Computed values

ilmenite-type zinc metasilicate (R-3), -1% biaxial strain in the (10-10) plane
functional: r²SCAN
volume: 8.9 Å³/atom
measured: unstrained ZnSiO3 (C2/c): volume 11.05 Å³/atom (diffraction)

AuNb (P4/mmm)
functional: GGA-PBEsol
volume: 17.0 Å³/atom

CdZnCu4Si2S4Se4 (P1), -1% uniaxial strain along [010]
functional: MACE-MPA-0 (machine-learned potential)
volume: 20.7 Å³/atom

W6Si3C2N (P2), +1% biaxial strain in the (001) plane
functional: PET-OMAD-S (machine-learned potential)
volume: 13.0 Å³/atom

YbAs (ytterbium arsenide) (Fm-3m)
functional: HSE06
volume: 25.4 Å³/atom
measured: volume 23.12 Å³/atom (diffraction)

TlAlPAs (I41md)
functional: TM
volume: 20.2 Å³/atom

Cu2SnP2 (P-3m1)
functional: GGA-PBEsol
volume: 16.5 Å³/atom

open-framework Si (Si24) (Cmcm)
functional: HSE06
volume: 21.6 Å³/atom
measured: Si (Fd-3m): volume 20.02 Å³/atom (diffraction)

MnRb2Br4 (Fmmm), -1% uniaxial strain along [001]
functional: SevenNet-l3i5 (machine-learned potential)
volume: 35.7 Å³/atom

Ni2Pt2Co3Mn (P-4m2), at 12 GPa
functional: r²SCAN
volume: 11.7 Å³/atom

In3Zn3Ir4 (P2/m)
functional: PET-MAD-S 1.6 (machine-learned potential)
volume: 17.6 Å³/atom

H8NC3Cl (P2_1/c)
functional: r²SCAN
volume: 9.5 Å³/atom
measured: volume 9.43 Å³/atom (293 K, diffraction)